orthorhombic beryllium silicon nitride (space group Pna2₁, No. 33), uniaxial strain ∥ [010]: -2.4%; r²SCAN; atomic volume 8 Å³/atom; vs experimental value: unstrained BeSiN2 (Pna21): volume 8.36 Å³/atom (diffraction)
GaAg₂Ba (space group R3̄m, No. 166); vdW-DF-C09; atomic volume 25 Å³/atom
WFe₅Si₄ (space group P4/mmm, No. 123); PBEsol; atomic volume 11 Å³/atom
ZrPt8 (space group I4/mmm); SevenNet-l3i5 (machine-learned potential); atomic volume 16 Å³/atom
KCsI₂O₆ (space group Pm, No. 6), (001) in-plane biaxial strain of +1.5%; PBEsol; atomic volume 19 Å³/atom
Pt₄Au₃Si (space group P4/mmm, No. 123), P = 9 GPa; r²SCAN; atomic volume 15 Å³/atom
Cd₂Sn₂S₃Te (space group P4mm, No. 99); MACE-MPA-0 (machine-learned potential); atomic volume 26 Å³/atom
CdLiAgSiS₄ (space group I4̄, No. 82); r²SCAN0; atomic volume 21 Å³/atom
1T-Lu₂CCl₂; MACE-MPA-0+D3(BJ) (machine-learned potential); atomic volume 21 Å³/atom
RuTiPb₂O₆ (space group P4/mmm, No. 123); PBEsol (remark: doubtful); atomic volume 12 Å³/atom
GeTiO3 (space group I4/m); PBEsol; atomic volume 14 Å³/atom
NbTaN₂ (space group P3̄m1, No. 164), (112̄0) in-plane biaxial strain of +0.75%; PET-OMat-S (machine-learned potential); atomic volume 11 Å³/atom
LaY4 (space group Cmmm); r²SCAN; atomic volume 34 Å³/atom
Ta₄Li₃CsS₁₂ (space group Im3̄, No. 204); N12; atomic volume 19 Å³/atom
B2 FeCo, uniaxial strain ∥ [001]: -0.8%; PBEsol; atomic volume 11 Å³/atom; vs experimental value: unstrained FeCo (Pm-3m): volume 11.66 Å³/atom (diffraction)
Au₂BaSiSe₄ (space group I222, No. 23); PBEsol; atomic volume 26 Å³/atom
MoNbB (space group Cmcm, No. 63); PET-OMat-S (machine-learned potential); atomic volume 13 Å³/atom
boron nitride (space group Fmm2, No. 42); LDA; atomic volume 9 Å³/atom; vs experimental value: BN (F-43m): volume 5.91 Å³/atom (diffraction)
chromium(II) chloride (space group Cmc2₁, No. 36); LDA (remark: not the ground state); atomic volume 21 Å³/atom; vs experimental value: CrCl2 (Pnnm): volume 23.00 Å³/atom (diffraction)
WCa₂SeO₈ (space group P2/c, No. 13), uniaxial strain ∥ [100]: +1.5%; HSE06; atomic volume 13 Å³/atom
In₃YN₄ (space group Pm3̄m, No. 221); r²SCAN; atomic volume 13 Å³/atom
Sn₃AgAu₃ (space group Cm, No. 8), (100) in-plane biaxial strain of -1%; TM; atomic volume 21 Å³/atom
Co₁₂NbTaTi₂ (space group P4/mmm, No. 123), uniaxial strain ∥ [100]: -1.6%; PBEsol; atomic volume 11 Å³/atom
Pb₃SnZn₂Rh₈Fe₂ (space group I4/mmm, No. 139), uniaxial strain ∥ [001]: -1.6%; PBEsol; atomic volume 15 Å³/atom
Ge₂PbS₃ (space group P3̄m1, No. 164); r²SCAN; atomic volume 22 Å³/atom
AgCa₂LiCl₆ (space group R3, No. 146), (0001) in-plane biaxial strain of +1%; r²SCAN; atomic volume 25 Å³/atom
BiSnIn₂Au (space group P3m1, No. 156); PET-OMat-S (machine-learned potential); atomic volume 28 Å³/atom
TiAl₂BaO₆ (space group R3, No. 146), R3 ordering, 33% unlike pairs; HSE06; atomic volume 14 Å³/atom
HfPdPtAl (space group F-43m); PBEsol; atomic volume 16 Å³/atom
PbGe₁₄Si (space group P3m1, No. 156), P = 3 GPa; PBEsol; atomic volume 23 Å³/atom
36H-silicon carbide, uniaxial strain ∥ [0001]: +4.5%; PBEsol; atomic volume 11 Å³/atom; vs experimental value: unstrained SiC (P3m1): volume 10.33 Å³/atom (diffraction)
Co₂TiTa (space group P4/mmm, No. 123), uniaxial strain ∥ [001]: -1.5%; EAM (force field); atomic volume 14 Å³/atom